Simulation summary

We ran DFT (r2SCAN) on CoIrSr2 in R3m and found that its theoretical VBM–CBM gap is 0.00 eV.
We ran r2SCAN+rVV10 on La2Ni3PtSi2Ge2 in I212121 and found that its theoretical VBM–CBM gap is 0.00 eV.
We ran PBE0 on Cd4S2Te3Zn in Cm and found that its theoretical VBM–CBM gap is 1.56 eV.
We ran LAK on the orthorhombic GeN2Zn(010) surface in Pna21 (film thickness 6.4 Å) and found that its theoretical VBM–CBM gap is 2.05 eV. Experiment gives bulk GeN2Zn (Pna21) a band gap of 3.4 eV (direct).
When the (100) surface of SrSeO3 in Pnma (12.5 Å film) is calculated with DFT (r2SCAN), the theoretical VBM–CBM gap is 4.18 eV.
We ran r2SCAN+D3(BJ)-ATM on the (11-20) surface of LaAu2ZnGa2 in P-3m1 (6.6 Å film) and found that its theoretical VBM–CBM gap is 0.00 eV.
We ran hybrid DFT (HSE06) on the Bi2SbTe(10-10) surface in R-3m (film thickness 6.6 Å) and found that its theoretical VBM–CBM gap is 0.00 eV.
We ran DFT (r2SCAN) on the (11-20) surface of KCuTe in P63/mmc (11.0 Å film) and found that its theoretical VBM–CBM gap is 1.66 eV.
When F2H4K3Sc in P-1 is calculated with evGW0@PBEsol, the theoretical VBM–CBM gap is 6.78 eV.
We ran HISS on the AgCl(110) surface in P42/mnm (film thickness 12.5 Å) (remark: doubtful: the cells may differ in a second way, such as a distortion that only some of them made, so their differences needn't come from the stated change) and found that its theoretical VBM–CBM gap is 3.45 eV. When bulk AgCl (Fm-3m) is measured, the band gap is 3.25 eV (4.2 K, optical absorption).
We ran HSE06+D3 on a 2D sheet of PS4Sc in P-1 (2 monolayers) and found that its theoretical VBM–CBM gap is 2.98 eV.
We ran HSE12s+SOC on the Ag2Ca3(100) surface in P4/mbm (film thickness 16.0 Å) and found that its theoretical VBM–CBM gap is 0.00 eV.
When the BiO6Pb2Ru(001) surface in P21/c (film thickness 4.2 Å) is calculated with hybrid DFT (HSE06) (remark: not the ground state), the theoretical VBM–CBM gap is 0.79 eV.
We ran rev-vdW-DF2 on a (10-10) slab of kotulskite (PdTe) in P63/mmc (film thickness 10.8 Å) and found that its theoretical VBM–CBM gap is 0.00 eV. Experiment gives bulk PdTe (NiAs type, P63/mmc) a band gap of 0 eV (a metal, no gap).
When a (100) film of MgAg2Cu (about 10 Å thick ({110} on the underlying tetragonal axes), with Cd for the outermost Ag) is calculated with HSE12s+SOC, the theoretical VBM–CBM gap is 0.00 eV.
We ran HISS on AsPt in P63/mmc and found that its theoretical VBM–CBM gap is 0.00 eV.
When the Bi2RhY(100) surface in P4/nmm (film thickness 9.0 Å) is calculated with hybrid DFT (HSE06), the theoretical VBM–CBM gap is 0.00 eV.
We ran PBEsol+DMFT on Ag2Au2CuNi4 in C2/m and found that its theoretical VBM–CBM gap is 0.00 eV.
When the PuTe2(100) surface in P4/nmm (film thickness 10.9 Å) is calculated with hybrid DFT (HSE06), the theoretical VBM–CBM gap is 0.00 eV.
When the CoCu2Sc3(110) surface in P4/mmm (film thickness 8.9 Å) is calculated with hybrid DFT (HSE06), the theoretical VBM–CBM gap is 0.00 eV.
We ran PBE0 on Cd5MgS2Se4 in Cm and found that its theoretical VBM–CBM gap is 2.46 eV.
We ran DFT (PBEsol) on B2Cr3 in P4/mbm and found that its theoretical VBM–CBM gap is 0.00 eV. In experiments on B2Cr3 (phase not stated), the band gap is 0 eV (metallic, no gap).
We ran hybrid DFT (HSE06) on ZrO2 in Pnma and found that its theoretical VBM–CBM gap is 5.75 eV. As measured, ZrO2 (phase not stated) has a band gap of 5.8 eV.
When the (100) surface of BaGaAl in P4/nmm (11.1 Å film) is calculated with DFT (r2SCAN), the theoretical VBM–CBM gap is 0.00 eV.
When AuGa2La in Cmcm is calculated with HSEsol+SOC, the theoretical VBM–CBM gap is 0.00 eV.
We ran HSE12s on the AgAlSr2(010) surface in P21/m (film thickness 9.3 Å) and found that its theoretical VBM–CBM gap is 0.00 eV.
When Au3Sr in R-3m is calculated with HISS, the theoretical VBM–CBM gap is 0.00 eV.
We ran HSE03+SOC on a 2D sheet of I2Se2Zr in C2/m (2 monolayers) and found that its theoretical VBM–CBM gap is 1.76 eV.
We ran TASK on the CsCl-type SeTh(110) surface (film thickness 15.3 Å) and found that its theoretical VBM–CBM gap is 0.00 eV. Experimentally, bulk SeTh (Fm-3m) has a band gap of 0 eV (a metal, no gap).
When NiRhTa3V3 in R3 is calculated with WC, the theoretical VBM–CBM gap is 0.00 eV.
We ran DFT (PBEsol) on the BaIrP2Rh(100) surface in I-4m2 (film thickness 5.9 Å) and found that its theoretical VBM–CBM gap is 0.00 eV.
We ran DFT (PBEsol) on a thin (001)-oriented layer of Ga2NY4 (about 15 Å thick, orientation given in the ordered crystal's axes, with scandium in place of the outermost yttrium) and found that its theoretical VBM–CBM gap is 0.00 eV.